First-principles data

DD-r2SCANH with spin-orbit coupling run on KNaB2Te2O10 (space group Pna21) finished: calculated band gap = 6.1 eV
r2SCAN+rVV10 run on orthorhombic trinickel boride (space group Pnma, #62) finished: volume = 9 Å³ per atom [measured: volume 9.48 Å³/atom (293 K, diffraction)]
DFT (r2SCAN) run on L12 vanadium trialuminide (space group Pm-3m, #221) finished: largest atomic moment = 1.86 μB, magnetisation = 0.00 T, size of the spin polarisation at Fermi level = 0.00 %, lead of parallel spins over the best other order = -4 meV per magnetic atom
r2SCAN+U run on tetragonal RbMoO₅PCl (space group P4/nmm, #129) finished: formation energy = -2.3 eV per atom
DFT (r2SCAN) run on cubic OsSrBaLiO₆ (space group F-43m, #216), V(O) (q = 0), O-rich chemical potentials finished: formation energy = 2.0 eV
r2SCANh run on Cu8HgCd15In7BS32 (space group P1) finished: calculated band gap = 1.3 eV
r2SCAN (on a learned potential's structures, which DFT didn't relax again where its forces were small, with any size correction from that potential's own relaxations) run on smithsonite (ZnCO3) (space group R-3c), ion: H, by: interstitial, directions: 3 finished: migration barrier for interstitial H in all three directions = 0.68 eV
DFT (PBEsol) run on NiSi2 (space group Fm-3m), (110) surface, no spin finished: work function = 4.7 eV [measured: NiSi2 (Fm-3m): work function 5.03 eV]